How well do first-principles methods describe sodalite-type Ca4Al6O13?

Density. Calculations give 2.52 g/cm³ with PBE, 2.59 g/cm³ with r2SCAN, 2.59 g/cm³ with HSE06, 2.61 g/cm³ with r2SCAN+rVV10, 2.64 g/cm³ with HSEsol, 2.59 g/cm³ with r2SCAN+U and 2.59 g/cm³ with PBEsol. Measurements give 2.5 g/cm³ (sodalite type, single crystal, directly measured density).

Lattice constant a. Calculations give 8.874 Å with PBE, 8.785 Å with PBEsol, 8.798 Å with HSE06 and 8.795 Å with r2SCAN. Measurements give 8.86 Å (sodalite type, single crystal, X-ray diffraction) and 8.821 Å (powder diffraction).

Volume. Calculations give 15.27 Å³/atom with MACE-MPA-0 (machine-learned potential), 14.52 Å³/atom with HSEsol, 15.2 Å³/atom with SevenNet-l3i5 (machine-learned potential), 14.9 Å³/atom with TM, 14.8 Å³/atom with PET-MAD-S 1.6 (machine-learned potential), 14.79 Å³/atom with r2SCAN+U, 14.79 Å³/atom with HSE06, 14.69 Å³/atom with r2SCAN+rVV10, 14.35 Å³/atom with LDA, 14.63 Å³/atom with HSE12s, 15.19 Å³/atom with PBE, 14.79 Å³/atom with r2SCAN, 14.74 Å³/atom with PBEsol and 14.61 Å³/atom with rigid-ion Morse (force field). Experiment gives 15.12 Å³/atom (diffraction).